Simulation summary

HSE06 run on TeO2 (space group Pmc21, #26) finished: calculated Eg (direct) = 4.50 eV, bandgap calculated with spin–orbit coupling (SOC) = 4.46 eV, volumetric mass density = 5.45 g/cm³, ΔE vs. competing phases = 56 meV/atom; vs expt.: TeO2 (alpha-TeO2 (paratellurite), P41212): smallest direct gap = 3.79 eV (powder, diffuse reflectance spectroscopy); TeO2 (amorphous): optical gap = 3.79 eV (bulk glass); TeO2 (paratellurite, P41212): density = 6 g/cm³ (293 K)
HSE06 run on PbBaBr4 (space group C2/c, #15) finished: calculated Eg (direct) = 4.25 eV
HSE06 run on AlSc2Te2Br5 (space group C2/m, #12) finished: calculated Eg (direct) = 1.51 eV
r2SCAN run on YCa2AgSe4 (space group Cmmm, #65) finished: calculated Eg (direct) = 2.51 eV
HSE06 run on cubic SnK2I6 finished: calculated Eg (direct) = 0.64 eV
vdW-DF-cx run on SnSrS2 (space group Pc, #7) finished: calculated Eg (direct) = 0.64 eV
HSE06+D3 run on TiHfSe4 (space group P2/m, #10) finished: calculated Eg (direct) = 0.42 eV, volumetric mass density = 6.81 g/cm³, ΔE vs. competing phases = 19 meV/atom
PBE run on In3Cs2I11 (space group C2, #5) finished: calculated Eg (direct) = 2.32 eV